Simulation summary

When CoAs3 (Im-3) is measured, the volume is 17.26 Å³/atom (diffraction). With DFT-PBE, we obtain for skutterudite CoAs$_3$ a volume of 17.7 Å³/atom.
With DFT-PBE, we obtain for ZrS$_2$ (zirconium sulfide) (space group P4$_2$/nmc) a volume of 20.8 Å³/atom.
Measurements on In (I4/mmm) find a volume of 26.02 Å³/atom (diffraction). Calculations on In (space group P63/mmc) with DFT (LDA) yield a volume of 24.8 Å³/atom.
With DFT-PBEsol, we obtain for CdHgS$_2$ (cadmium mercury sulfide) (space group Cm) (uniaxially strained by -0.5% along [100]) a volume of 25.1 Å³/atom.
Calculations on ZnGaAlO4 (space group R3m) with DFT (LDA) yield a volume of 10.1 Å³/atom.
Experimentally, Ag3Sb (Pmm2) at ambient pressure has a volume of 18.69 Å³/atom (diffraction). With DFT-PBEsol, we obtain for Ag3Sb (space group Pm-3m) (at 15 GPa) a volume of 16.7 Å³/atom.
Calculations on LiTl$_2$InF$_6$ (lithium thallium indium fluoride) (space group Fm$\bar{3}$m) (uniaxially strained by -1% along [001]) with PET-OMAD-S (machine-learned potential) yield a volume of 14.7 Å³/atom.
As measured, MgCu2 (Fd-3m) at ambient pressure has a volume of 14.42 Å³/atom (diffraction). Calculations on C15 MgCu$_2$ (15 GPa) with DFT-PBEsol yield a volume of 12.5 Å³/atom.